First-principles data

[GGA-PBEsol] alpha-quartz SiO2, neutral interstitial copper atom, O-rich environment, 27 atoms per supercell: defect formation enthalpy ΔHf = 4.46 eV
[PBE+D3(BJ)] 1T-PtSe2, phosphorus-for-selenium substitution, biaxial ε∥ = +1.6% on (0001), doping level 1/18: density of states N(E) averaged over approximately EF ± 0.4 eV = 0.244 states/eV per atom
[PBEsol+D3(BJ)] LaCuO2, (11-20) film, roughly 8 Å in thickness, outermost La sites occupied by In: E_vac − E_CBM = 3.75 eV
[MACE-MPA-0 (machine-learned potential)] MgZn2S3 in Cc: cell volume per atom = 21.2 A^3/atom
[SevenNet-0+D3(BJ) (machine-learned potential)] W2Mo2S5Se3 in Cm, sheet, 2 layers: cleavage energy Ecl = 0.53 J/m2
[GGA-PBEsol] Ti3MoAl8 in Amm2, neutral titanium vacancy (site 3 of 3), 36-atom simulation cell, with respect to the elemental phases: defect formation enthalpy ΔHf = 1.63 eV
[GGA-PBE] Ga2ScAlO6 in Cm: CBM effective mass = 0.35 m0
[DFT-LDA] TiTa3C3 in R3m, Zr substituting for Ta (site 1 of 3), 1 in 12: density of states N(E) averaged over approximately EF ± 0.4 eV = 0.402 states/eV per atom
[GGA-PBEsol] AgCrS2 in R3m: largest on-site spin moment = 2.621 Bohr magnetons [experiment: ordered moment = 2.66 μB (for Cr, 1.5 K, neutron powder diffraction)]
[DFT-LDA] Bi3SbTe6 in Cm, sheet, 2 layers: ionization energy = 4.97 eV
[WC] CoSi2, (111) film, roughly 12 Å in thickness, outermost Si sites occupied by Ti: theoretical electronic band gap = 0.00 eV
[HSE06@PBE] (11-20) HgZnS2 surface in R3m, film thickness 4.0 Å: ionization energy = 6.57 eV
[GGA-PBEsol] B3P2N in Cmc21, C substituting for N, 1 in 8: length of lattice vector a = 8.948 Å, unit-cell edge length b = 5.160 Å, unit-cell parameter c = 4.923 Å, avg. dopant–NN distance (4 neighbors) = 1.639 Å, change in cell volume per atom = 0.358 %
[GGA-PBEsol] alpha-CsCl in Pm-3m, (110) surface, 14.4 Å film: E_vac − E_CBM = 0.96 eV
[TPSS] In2TeS in Pmn2_1 (remark: doubtful: it includes the strain energy of another functional's geometry): formation energy from the elements = -0.36 eV/atom
[revPBE] NbTi3Si4 in Pmmm, neutral niobium vacancy, 32 atoms per supercell: density of states N(E) averaged over approximately EF ± 0.4 eV = 0.645 states/eV per atom